How well do first-principles methods describe Hg2GeTe4 (I-4)?

Lattice thermal conductivity at 300 K: calculated: Boltzmann equation in PET-MAD, on a structure that the potential relaxed and DFT didn't, by the Boltzmann equation in a learned potential 1.04 W/(m K) | lab: 1 W/(m K) (thermal conductivity, polycrystal, 323 K, less the electrons' part)